Q: What does HSE06 give for MgCu2Ga [Fm-3m]?
A: The average volume per atom is 14 Å3/atom.

Task: estimate the r2SCAN result for SrPbTi2SnO8 [Cm, No. 8] (on the lattice of SrCaTi2SnO8) (remark: without LO-TO splitting).
Answer: ω_max(Γ) 688 cm-1

Task: estimate the MS-PBEl result for HfWTiN3 [P-3m1, No. 164] (on the lattice of HfZrTiN3).
Answer: DOS near EF (about ±0.4 eV) 0.486 states/eV per atom

Task: estimate the PBEsol result for Co3Ag2Cu3 [P3m1, No. 156].
Answer: total magnetic moment per atom 0.6 μ_B/atom

Task: estimate the HSE12s result for aluminium [Fm-3m, No. 225] (+1.12% shear strain between [001] and [110]).
Answer: DOS near EF (about ±0.2 eV) 0.351 states/eV per atom and average vF 15.82 10⁵ m/s

Task: estimate the r2SCAN result for AlB2-type yttrium diboride.
Answer: phonon-limited basal-plane resistivity at 300 K 14.02 μΩ·cm, phonon contribution to the c-axis resistivity at 300 K 15.45 μΩ·cm, electron-phonon coupling parameter 0.410 and electron mean free path at 300 K 9.742 nm
Measurements on it find a resistivity of 39 μΩ cm (single crystal, in the basal plane, 293 K) and a resistivity of 39 μΩ cm (300 K).

Q: What does RS-DDH give for gallium orthovanadate [I-4, No. 82] (at 6 GPa)?
A: The calculated E_gap is 5.9 eV.

Task: estimate the PET-OMAD-S (machine-learned potential) result for InGa6As5Sb2 [Imm2, No. 44] (+1% biaxial strain in the (001) plane).
Answer: average volume per atom 25 Å3/atom